First-principles data

| Formula | Symmetry | System | Theory | Remark | Ionization potential [eV] | measured |
|---|---|---|---|---|---|---|
| 2H-WTe2 | - | 2D sheet, 1 layer | LDA | - | 4.80 | - |
| TiCoBi | F-43m | (110) surface, 10.5 Å film | PBEsol | - | 4.24 | - |
| stishovite (SiO2) | - | (110) surface plane, 5.9 Å film | PBEsol | - | 8.16 | SiO2 (amorphous): ionisation energy = 9.4 eV |
| Bi2Te3 | R-3m | sheet, 2 layers | PBE+D3(BJ) | - | 4.95 | Bi2Te3 (R-3m): ionisation energy = 5.3 eV (photoemission threshold) |
| (100) CaLaAlO4 surface | I4mm, #107 | 7.4 Å film | HSE06@PBE | - | 5.93 | - |
| Ga4TeSe3 | P2/m, #10 | 2D sheet, 2 layers | PBE+D3(BJ) | - | 5.40 | - |
| Sc3AlN4 | C2/m | (010) surface, 4.6 Å film | r2SCAN | - | 3.68 | - |
| (110) zinc-blende GaP surface | - | 21.1 Å film | PBEsol | - | 5.28 | ionisation energy = 6.01 eV ((110) face) |
| Hf2ZrS6 | P-31m | sheet, 4 layers | LDA | - | 6.47 | - |
| In2PSb | R3m | (11-20) surface, 8.9 Å film | PBE | - | 4.84 | - |
| (110) gamma-CuCl surface | - | 5.6 Å film | PBEsol | - | 5.35 | - |
| (001) HfTiO4 surface | P21/c, #14 | 10.4 Å film | LDA | - | 6.90 | - |
| Hf3ZrSe8 | - | 2D sheet | PBE0@PBE | - | 6.41 | - |
| ZrSn2PtSe8 | P2/m, #10 | 2D sheet, 1 layer | PBE+D3(BJ) | - | 5.68 | - |
| cubic Ag2O | Pn-3m | (111) surface, 8.1 Å film | PBEsol | - | 5.14 | - |
| (100) orthorhombic ZnGeN2 surface | Pna21, #33 | 13.8 Å film | PBE | - | 5.47 | - |
| Ga2SeS | R3m, #160 | 2D sheet, 2 layers | PBE+D3(BJ) | doubtful | 5.97 | - |
| AlGa7Te4Se4 | - | 2D sheet | PBEsol | doubtful | 5.06 | - |
| WMoO6 | Pmc21 | sheet, 1 layer | HSE06@PBE | doubtful | 9.93 | - |
| (11-20) PbSiGe2 surface | P3m1, #156 | 8.3 Å film | LDA | - | 4.77 | - |
| (100) SnGeO4 surface | I-4m2, #119 | 3.9 Å film | PBEsol | - | 7.67 | - |
| maslovite (PtBiTe) | - | (001) surface plane, 6.8 Å film | optB88-vdW | - | 4.50 | - |
| Tl2O | R-3m, #166 | 2D sheet, 1 layer | HSE06 | - | 5.18 | - |
| zinc-blende GaN | F-43m | (110) surface, 7.9 Å film | PBE | - | 5.60 | GaN (P63mc): ionisation energy = 7.5 eV (p-type; sum of electron affinity and band gap) |